Calculated properties

Formula & Symmetry & Case & Functional & Remark & Result & observed \\
\hline
barium gallium silicide (Ba$_3$Ga$_4$Si$_2$) & C2/m, no. 12 & (110) surface, 8.1 Å film & DFT (PBEsol) & - & surface energy per unit area 0.89 J m-2 & - \\
(110)-oriented intermetallic V$_2$RhPd$_2$ surface & I4/mmm, no. 139 & 7.6 Å film & HSE06 hybrid DFT & doubtful: it includes the strain energy of another functional's geometry & surface energy per unit area 2.20 J m-2 & - \\
barium tin nitride (Ba$_3$SnN) & P6$_3$/mmc, no. 194 & - & PET-OMAD-S (machine-learned potential) & - & bulk elastic modulus 21 GPa & - \\
niobium tungsten molybdenum carbide (NbWMo$_2$C$_2$) & P2$_1$, no. 4 & (001) surface, 18.2 Å film & SOGGA & doubtful: it includes the strain energy of another functional's geometry & surface energy per unit area 3.69 J m-2 & - \\
baryte-type cesium permanganate & - & - & HSE06 hybrid DFT & - & cell length a 10.12 Å; b lattice parameter 5.965 Å; unit-cell edge length c 8.107 Å; density 3.418 g/cm^3; average nearest-neighbor distance 1.846 Å; shortest interatomic distance d$_{min}$ 1.577 Å & a = 10.063, b = 5.801, c = 7.944 Å (diffraction, on the paper's own axes), density 3.507 g/cm³ \\
(11-20)-oriented WSiC$_2$ surface & R3m, no. 160 & 4.6 Å film & DFT-LDA & doubtful: it includes the strain energy of another functional's geometry & surface energy per unit area 2.39 J m-2 & - \\
Rh3Ni4 & I4/mmm & (001) surface, 12.2 Å film & r²SCAN+rVV10 & - & electron work function 5.15 eV & - \\
palladium zirconium arsenide (PdZrAs$_2$) & P4/nmm, no. 129 & - & PET-OMat-S (machine-learned potential) & - & formation energy -0.73 eV per atom & - \\
(001)-oriented intermetallic Ag$_3$Al surface & C2/c, no. 15 & 11.7 Å film & mBEEF & - & mean density of states in a window of roughly ±0.2 eV centred on E$_F$ 0.289 states/eV per atom & - \\
TaNiCu & P-6m2 & - & PET-OMat-S (machine-learned potential) & - & formation energy -0.11 eV per atom & - \\
intermetallic Y$_6$PtIn$_2$ & P-62m, no. 189 & Zr substitutional on Y (Zr$_{Y}$) (14-fold site), 1 in 18 & r2SCAN meta-GGA & - & mean density of states in a window of roughly ±0.4 eV centred on E$_F$ 1.205 states/eV per atom & - \\
intermetallic NpAl$_4$ & Imma, no. 74 & In substitutional on Al (In$_{Al}$) (11-fold site), 6.25% In & DFT (PBEsol) & not the ground state & mean density of states in a window of roughly ±0.4 eV centred on E$_F$ 1.462 states/eV per atom; spin polarisation of the electronic states near the Fermi level 67.87 %; net spin magnetisation per cell 16.58 μ_B; largest local magnetic moment (spin contribution) 3.501 μ_B & - \\
Ru$_4$Co$_4$Si$_3$Ge & Pm, no. 6 & - & DFT-LDA & doubtful: it includes the strain energy of another functional's geometry & formation energy -0.34 eV per atom & - \\
tantalum indium boride (Ta$_3$InB$_2$) & P6$_3$/mmc, no. 194 & neutral In monovacancy (V$_{In}$), 36-atom cell & MS-B86bl & - & mean density of states in a window of roughly ±0.4 eV centred on E$_F$ 0.403 states/eV per atom & - \\
intermetallic LaAg$_3$Zn$_2$ & P6/mmm, no. 191 & neutral Zn monovacancy (V$_{Zn}$), 36-atom cell, from the pure elements & DFT (PBEsol) & - & formation energy 1.09 eV & - \\
barium manganese platinum oxide (BaMnPtO$_6$) & P312, no. 149 & neutral O monovacancy (V$_{O}$), 27-atom cell & DFT (PBEsol) & - & net spin magnetisation per cell 5 μ_B; largest local magnetic moment (spin contribution) 1.837 μ_B & - \\
MgMnAu2 & - & (110) film, about 9 Å thick, with Al for the outermost Mg & r2SCAN meta-GGA & - & electron work function 4.53 eV & - \\
hafnium titanium vanadium nitride (Hf$_4$TiV$_2$N$_7$) & R3m, no. 160 & Nb substitutional on Hf (Nb$_{Hf}$) (site 4 of 4), 25% Nb & r2SCAN meta-GGA & not the ground state; doubtful & mean density of states in a window of roughly ±0.4 eV centred on E$_F$ 0.470 states/eV per atom & - \\
intermetallic V$_2$AgGa & P2$_1$/m, no. 11 & - & DFT (PBEsol) & - & bulk elastic modulus 147 GPa & - \\
tantalum niobium carbide (Ta$_4$Nb$_2$C$_3$) & P3m1, no. 156 & neutral B interstitial defect (B$_{i}$), 36-atom cell, from the pure elements & r2SCAN meta-GGA & - & formation energy -0.24 eV & - \\
chalcopyrite copper aluminum sulfide & - & Pd substitutional on Al (Pd$_{Al}$), 1 in 8 & optB88-vdW & doubtful: the moment doesn't fit the electron count, so bands are partly filled on this k-mesh & net spin magnetisation per cell 1.585 μ_B; largest local magnetic moment (spin contribution) 0.454 μ_B & - \\
intermetallic Ti$_2$TaAl$_9$ & C2/m, no. 12 & - & HSE06 hybrid DFT & - & computed E$_{gap}$ 0.00 eV & - \\
SrPdZnGe2 & I-4m2 & Pt substituting for Pd, 1 in 5 & HSE06 hybrid DFT & doubtful: it includes the strain energy of another functional's geometry & substitution energy E$_{sub}$ -0.10 eV & - \\
intermetallic Pd$_3$Al & Pm-3m, no. 221 & - & WC & - & mean density of states in a window of roughly ±0.4 eV centred on E$_F$ 0.714 states/eV per atom & - \\